First-principles data

compound; symmetry; system; measured; functional; calculated smallest direct gap [eV]
zirconium iridium phosphide (ZrIrP); F-43m, no. 216; -; -; DD-RSH-CAM; 1.358
magnesium oxide (MgO2); Pa-3, no. 205; -0.5% (001) biaxial strain; MgO2 (Pa-3): optical gap 4.41 eV (nanostructure, UV-Vis absorption); RS-DDH; 8.333
Cu2GaScTe4; I-4; on the lattice of Cu2GaAlTe4; -; evGW@r2SCAN; 1.913
Sr4SSe3; Pmmm; on the lattice of Ba4SSe3; -; r2SCAN+SOC; 2.847